First-principles data

[vdW-DF-cx] monoclinic LaYTl₂TeS₃ in Pm: electron effective mass = 0.90 m0
[r2SCAN] tetragonal VMnGa in I4mm, -0.75% axial strain in the [001] direction: calculated band gap = 0.00 eV
[r2SCAN] trigonal MgCd₇SSe₇ in P3m1: electron effective mass = 0.12 m0
[PBEsol] triclinic MgCdZn₄Se₄STe in P1: reciprocal of the direction-averaged inverse hole effective mass = 0.296 m0, isotropic shear modulus μ (Hill approximation) = 21.97 GPa, Young's modulus E in the Hill approximation = 58.51 GPa, largest normal-mode wavenumber at the simulation cell's Brillouin-zone center = 338.4 1/cm, excess enthalpy over a mechanical mixture of P1 Mg₂Zn₄Se₄STe and P1 Cd₂Zn₄Se₄STe = 3.544 meV atom⁻¹, νH = 0.332
[DD-PBE0] monoclinic Ga₂AlP₂As in Cm, +1.6% strain along [100], no Poisson relaxation: calculated smallest direct gap = 1.871 eV
[vdW-DF3-opt2] HfZr2GeO8 in P-42m: volume = 10.8 Å³ per atom
[HSE06] InGa3As4 in Pmm2, +0.5% biaxial strain in the (010) plane: a = 4.108 Å, b = 8.173 Å, unit-cell edge length c = 5.818 Å, mass per unit volume = 5.302 g/cc, avg. NN distance rNN = 2.486 Å, minimum first-shell distance around As = 2.457 Å
[MACE-MPA-0 (machine-learned potential)] rhombohedral B₅P₃AsSb in R3m: formation energy per atom = -0.06 eV/atom
[PBEsol] trigonal Al₃As₂Sb in P3m1: minimum optical phonon frequency ω_min at the Γ point (imaginary modes negative) = 50.64 1/cm, directionally averaged lattice thermal conductivity κL at 300 K = 33.26 W/mK, κph(300 K) perpendicular to the c axis = 37.43 W/mK, c-axis lattice thermal conductivity at 300 K = 24.94 W/mK, directionally averaged lattice thermal conductivity at 300 K without isotope scattering = 33.64 W/mK
[PBEsol] orthorhombic Ge₂As₂O in Cmc2₁: minimum optical phonon frequency ω_min at the Γ point (imaginary modes negative) = 56.30 1/cm
[r2SCAN] orthorhombic ZrTiSi₂O₈ in Immm, keeping the ZrTiGe₂O₈ lattice: avg. NN distance rNN = 1.892 Å, mean distance between the silicon site and the 6 closest atoms = 1.876 Å
[HSE06] tetragonal lead(II) titanate, +4.5% equibiaxial strain in (110), other strain components zero (remark: doubtful: it relaxed to a cell whose proportions differ from the given one's by over 8%): calculated band gap = 3.27 eV
[SevenNet-0+D3(BJ) (machine-learned potential)] orthorhombic Si₂CN₄ in Aea2: volume = 13.3 Å³ per atom
[MS0] cubic molybdenum diarsenide in Pa-3 (remark: doubtful: it includes the strain energy of another functional's geometry): relative energy vs. the C2/m polymorph = 601.5 meV atom⁻¹
[r2SCAN] rhombohedral SnGe₃S₂Se₂ in R3m, under an applied pressure of 1.5 GPa (remark: without LO-TO splitting): highest optical phonon frequency at Γ = 267 1/cm
[HSE06] tetragonal Zn₃Y₂Mn in P4/mmm: total magnetic moment per atom = 0.65 μB/atom
[LDA] double perovskite strontium aluminum tantalate in Fm-3m: volume = 11.4 Å³ per atom
[r2SCAN] rhombohedral strontium zirconium trioxide in R-3: a = 5.689 Å, unit-cell edge length c = 16.04 Å, mass per unit volume = 5.028 g/cc, avg. NN distance rNN = 2.139 Å, average distance from Sr to its 6 nearest neighbors = 2.533 Å [lab value: SrZrO3 (Pnma): density = 5.48 g/cm³]
[rVV10] monoclinic AsSeI in P2₁/m: volume = 31.1 Å³ per atom [lab value: AsSeI (P21/c): volume = 30.09 Å³/atom (diffraction)]
[LAK] hexagonal ScTi₅ in P-62m: calculated band gap = 0.00 eV
[PBEsol] NaMg2AlS4 in I-42m, +2.4% biaxial strain in the (100) plane: static relative permittivity = 7.0
[LC-ωPBE] rhombohedral NaLi₂MoF₆ in R-3: volume = 12.3 Å³ per atom
[optB88-vdW] TaSe2 in R-3m, +1.12% shear strain between [1-100] and [11-20]: mean density of states in a window of roughly ±0.2 eV centred on EF = 0.569 states/eV per atom, Fermi velocity averaged over the Fermi surface = 4.725 10⁵ m/s
[r2SCAN] rhombohedral Ba₂AuO₂Cl in R-3m, -1% equibiaxial strain in (11-20) (remark: without LO-TO splitting): highest optical phonon frequency at Γ = 591 1/cm
[HISS] ScAgGa in P-6m2, +1.5% uniaxial strain along [1-100], other dimensions held: calculated band gap = 0.00 eV
[r2SCAN] tetragonal Mg₂Y₂ZnAu₃ in I4mm: formation energy per atom = -0.64 eV/atom
[PBEsol] tetragonal Cu₂Ag in P4/nmm: volume = 13.7 Å³ per atom
[PET-MAD-S 1.6 (machine-learned potential)] hexagonal ScPd₂Zn₃ in P6/mmm: formation energy per atom = -0.60 eV/atom
[HSE06] c-zirconium(IV) oxide: calculated smallest direct gap = 5.362 eV [lab value: ZrO2 (monoclinic, P21/c): smallest direct gap = 5.3 eV (electron energy loss spectroscopy)]
[r2SCAN] rhombohedral Cu₂GaBiO₆ in R3: calculated band gap = 0.00 eV
[r2SCAN] vacancy-ordered double perovskite rubidium hexabromostannate(IV): a = 10.75 Å, mass per unit volume = 4.109 g/cc, avg. NN distance rNN = 2.884 Å, minimum first-shell distance around Br = 2.622 Å, maximum first-shell Br–neighbour separation r_max = 2.622 Å [lab value: a = 10.64 Å]
[EAM (force field)] β1-Cu₃Al in Fm-3m, -1% axial strain in the [001] direction (remark: without LO-TO splitting): highest optical phonon frequency at Γ = 269 1/cm